We ran r2SCAN meta-GGA on Ba3SrNb2O9 (P-3m1) (-3% biaxial strain in the (10-10) plane) and found that its mean atomic volume is 15.1 Å3/atom. As measured, unstrained Ba3SrNb2O9 (P63/mmc) has a volume of 16.33 Å³/atom (diffraction). When CdHg2Zn2Se5 (I-4m2) (+1% biaxial strain in the (001) plane) is calculated with r2SCAN meta-GGA, the strain energy per atom is 0.845 meV per atom and the average in-plane stress (σ_xx + σ_yy)/2 (tensile > 0) is 0.506 GPa. We ran MACE-MPA-0 (machine-learned potential) on Al₂CuO₄ (Fd3̄m) and found that its E_form is -2.41 eV per atom. Experiment gives it a formation enthalpy of -1823 kJ/mol (298 K). When antiperovskite InTi₃N is calculated with r2SCAN meta-GGA, the mean atomic volume is 14.7 Å3/atom. We ran r2SCAN meta-GGA on Cd₃MgS₃Se (Cm) and found that its static relative permittivity is 8.4. We ran HISS on NiPdScMg (F4̄3m) and found that its near-Fermi-level density of states (DOS, window half-width ≈ 0.2 eV) is 0.451 states/eV per atom, its average v_F is 7.593 10⁵ m/s, its G_Hill is 32.11 GPa, its aggregate Young's modulus Y (VRH) is 87.49 GPa, its elastic constant C11 is 132.9 GPa and its elastic constant C12 is 92.58 GPa. When Al₅CoLa (P4/mmm) is calculated with PBEsol+DMFT, the largest paramagnetic-state d-shell local moment at long times is 0.080 Bohr magnetons, the highest instantaneous on-site magnetic moment of the d electrons is 1.347 Bohr magnetons and the mass enhancement factor is 1.096. We ran PET-MAD-S 1.6 (machine-learned potential) on CaK₂H₃F (Immm) (+1% biaxial (001) strain at constant perpendicular cell length) (remark: without LO-TO splitting) and found that its highest-frequency Γ mode without LO–TO splitting is 1256 cm-1. We ran PET-OMAD-S (machine-learned potential) on Zn₄MgO₅ (I4/mmm) and found that its isotropic average of the lattice thermal conductivity tensor at room temperature is 6.590 W/m-K, its phonon thermal conductivity perpendicular to the c-axis at room temperature is 7.312 W/m-K and its average lattice thermal conductivity of the isotopically pure crystal at room temperature is 6.653 W/m-K. When ZnCdTe₂ (R3m) is calculated with Stillinger-Weber (force field) (remark: without LO-TO splitting), the highest-frequency Γ mode without LO–TO splitting is 268 cm-1. When AuCaBaAs (F4̄3m) is calculated with mTASK, the electron effective mass is 0.19 m_0. We ran r2SCAN+D3(BJ)-ATM on chalcopyrite MgSiP₂ (I4̄2d) and found that its E_form is -0.53 eV per atom. We ran AK13 on KNaTe (F4̄3m) (remark: doubtful) and found that its directionally averaged hole effective mass (harmonic mean) is 3.875 m_0. We ran HISS on SnHgCu₂S₂TeSe (Cm) and found that its mean atomic volume is 24.2 Å3/atom. We ran DFT (PBEsol) on BiAgBaS₃ (P2₁/m) and found that its G_Hill is 24.78 GPa, its aggregate Young's modulus Y (VRH) is 63.40 GPa, its max. Γ phonon freq. (computed cell) is 259.9 cm-1, its VRH Poisson's ratio is 0.279, its isotropic aggregate V_P is 3.671 km/s and its S-wave velocity of the polycrystalline material is 2.032 km/s. When Co₂LuGe₂ (I4/mmm) is calculated with HSE06 hybrid DFT, the near-Fermi-level density of states (DOS, window half-width ≈ 0.2 eV) is 0.223 states/eV per atom. When Al₂Ru (Fddd) ((001) in-plane biaxial strain of -2%) is calculated with HSE06 hybrid DFT, the computed E_gap is 0.45 eV. Experiment gives unstrained Al2Ru (Fddd) a band gap of 0.3 eV (polycrystal, 95% dense, Arrhenius fit of resistivity above 500 K). When MoNbSi (P6̄2m) is calculated with HSE06 hybrid DFT, the elastic constant C33 is 367.5 GPa, the elastic constant C44 is 150.8 GPa, the VRH Poisson's ratio is 0.271, the isotropic aggregate V_P is 7.234 km/s, the S-wave velocity of the polycrystalline material is 4.055 km/s and the Debye temperature from elastic constants is 542.9 K. We ran DFT (PBEsol) on CdRhF6 (R-3) and found that its near-Fermi-level density of states (DOS, window half-width ≈ 0.2 eV) is 0.844 states/eV per atom, its spin polarisation in the vicinity of the Fermi level is -97.02 % and its maximum spin magnetic moment on a single atom is 0.580 Bohr magnetons. When orthorhombic ZnSiN₂ (Pna2₁) is calculated with r2SCAN meta-GGA, the mean atomic volume is 10.3 Å3/atom. We ran HSE06 hybrid DFT on Bi₂Ag₃K₃ (R3̄m) and found that its computed E_gap is 1.52 eV. We ran MACE-MPA-0+D3(BJ) (machine-learned potential) on BaPbI (R-3m) (+2% uniaxial strain along [11-20]) (remark: without LO-TO splitting) and found that its highest-frequency Γ mode without LO–TO splitting is 114 cm-1. We ran HSE12s+SOC on Sb2Se2Te (R-3m) and found that its computed direct gap E_g,dir is 0.461 eV. We ran r2SCAN meta-GGA on CdCaSi₂N₄ (I4̄) (remark: without LO-TO splitting) and found that its highest-frequency Γ mode without LO–TO splitting is 931 cm-1. When Os₃Sc₃Ge₂Si (P6̄2m) is calculated with DFT (PBEsol), the E_form is -0.81 eV per atom. When Al₄CdAs₄Se (R3m) is calculated with PET-OMat-S (machine-learned potential), the B_0 is 62 GPa. We ran HSE03 on TiAu3 (Fmmm) and found that its computed E_gap is 0.00 eV. We ran HSEsol on primitive-mixed CuAu SnZnCu₂S₄ (-3.6% biaxial (001) strain at constant perpendicular cell length) and found that its computed E_gap is 1.26 eV. We ran vdW-DF-cx on ReBa₂AgO₆ (Fm3̄m) (remark: without LO-TO splitting) and found that its highest-frequency Γ mode without LO–TO splitting is 818 cm-1. When Cs3PS4 (I-43m) is calculated with TASK, the directionally averaged hole effective mass (harmonic mean) is 2.790 m_0. When Al₆GaBN₈ (P4̄m2) is calculated with mBJ, the electron effective mass is 0.50 m_0. When GaCuMgSe₃ (Cm) is calculated with TM (remark: doubtful: it includes the strain energy of another functional's geometry), the E_form is -0.65 eV per atom.